| crystal | symmetry | system | theory | result | experimental value |
|---|---|---|---|---|---|
| orthorhombic Na2CdBr4 | Cmmm | - | r²SCAN+rVV10 | highest Γ-point phonon frequency without LO–TO splitting 200 cm^-1; frequency of the most intense Raman mode in the 120–400 cm⁻¹ range 134 cm^-1; Raman efficiency of the most intense line between 120 and 400 cm⁻¹ 196.3 10⁻⁹ per cm and steradian; Raman area ratio A_peak/A_total (strongest peak within 120–400 cm⁻¹ over full spectrum) 69 %; total Raman efficiency S_tot in the 120–400 cm⁻¹ window without LO lines 243.6 10⁻⁹ per cm and steradian | - |
| orthorhombic Cs2HgBr3Cl | Pnma | window: 120 400 | r²SCAN+rVV10 | highest Γ-point phonon frequency without LO–TO splitting 246 cm^-1 | - |
| hexagonal CsGdS2 | P63/mmc | - | DFT-PBEsol | highest Γ-point phonon frequency without LO–TO splitting 272 cm^-1; strongest IR peak intensity normalized to the sum of all IR intensities 78 %; I_IR of the most intense line 1162 km/mol per formula unit; total integrated infrared absorption intensity per unit volume 13.04 km/mol per Å³; strongest IR peak wavenumber 170 cm^-1 | - |
| monoclinic rubidium molybdate (Rb2MoO4) | C2/m | - | DFT-r2SCAN | highest Γ-point phonon frequency without LO–TO splitting 906 cm^-1; frequency of the most intense Raman mode in the 120–400 cm⁻¹ range 316 cm^-1; Raman efficiency of the most intense line between 120 and 400 cm⁻¹ 57.2 10⁻⁹ per cm and steradian; Raman area ratio A_peak/A_total (strongest peak within 120–400 cm⁻¹ over full spectrum) 20 %; total Raman efficiency S_tot in the 120–400 cm⁻¹ window without LO lines 130.1 10⁻⁹ per cm and steradian | - |
| orthorhombic CsTmCoS3 | Cmcm | - | PBEsol+U | highest Γ-point phonon frequency without LO–TO splitting 334 cm^-1; strongest IR peak wavenumber 196 cm^-1; strongest IR peak intensity normalized to the sum of all IR intensities 27 %; I_IR of the most intense line 481 km/mol per formula unit; total integrated infrared absorption intensity per unit volume 11.60 km/mol per Å³ | - |
| rhombohedral YHfN2 | R-3m | - | DFT-r2SCAN | highest Γ-point phonon frequency without LO–TO splitting 561 cm^-1; lowest optic-mode frequency ω_opt,min 138 cm^-1; frequency ω for in-phase motion of yttrium and its periodic copies 188 cm^-1 | - |
| Pa2NiB10 | Pbam | - | DFT-r2SCAN | highest Γ-point phonon frequency without LO–TO splitting 1269 cm^-1; lowest optic-mode frequency ω_opt,min 84 cm^-1; phonon ω_rms 624 cm^-1 | - |
| tetragonal YAuGa6 | P4/mmm | - | DFT-r2SCAN | highest Γ-point phonon frequency without LO–TO splitting 265 cm^-1; lowest optic-mode frequency ω_opt,min 13 cm^-1; frequency ω for in-phase motion of yttrium and its periodic copies 59 cm^-1 | - |
| poly(triazine imide) (C2HN3) | P63/mcm | - | r²SCAN+rVV10 | highest Γ-point phonon frequency without LO–TO splitting 3604 cm^-1; frequency of the most intense Raman mode in the 120–400 cm⁻¹ range 381 cm^-1; Raman efficiency of the most intense line between 120 and 400 cm⁻¹ 16.6 10⁻⁹ per cm and steradian; Raman area ratio A_peak/A_total (strongest peak within 120–400 cm⁻¹ over full spectrum) 2 %; total Raman efficiency S_tot in the 120–400 cm⁻¹ window without LO lines 18.6 10⁻⁹ per cm and steradian | - |
| RbPrCdS3 | Cmcm | - | r²SCAN+rVV10 | highest Γ-point phonon frequency without LO–TO splitting 296 cm^-1; Raman shift of the most intense peak 285 cm^-1; absolute Raman efficiency of the dominant line at wavenumbers greater than 50 cm⁻¹ 329.4 10⁻⁹ per cm and steradian; strongest-peak-to-total Raman area ratio A_peak/A_total 50 %; combined scattering efficiency of all Raman peaks above 50 cm⁻¹ (longitudinal optical phonons omitted) 657.8 10⁻⁹ per cm and steradian | - |
| CuCoO2 delafossite | - | - | r²SCAN+U | highest Γ-point phonon frequency without LO–TO splitting 738 cm^-1; strongest IR peak intensity normalized to the sum of all IR intensities 80 %; I_IR of the most intense line 1128 km/mol per formula unit; total integrated infrared absorption intensity per unit volume 35.78 km/mol per Å³; strongest IR peak wavenumber 617 cm^-1 | - |
| tetragonal silicon dioxide (SiO2) | I-42d | - | DFT-r2SCAN | highest Γ-point phonon frequency without LO–TO splitting 1211 cm^-1; fraction of the full-spectrum IR intensity in the strongest line between 770 and 1250 cm⁻¹ 27 %; maximum IR mode intensity (770–1250 cm⁻¹) 747 km/mol per formula unit; total IR intensity per unit volume between 770 and 1250 cm⁻¹ 60.68 km/mol per Å³; position of the strongest infrared absorption line in the range 770 to 1250 cm⁻¹ 1071 cm^-1 | SiO2 (P42/mnm): highest zone-centre phonon = 966.2 cm⁻¹ (Raman) |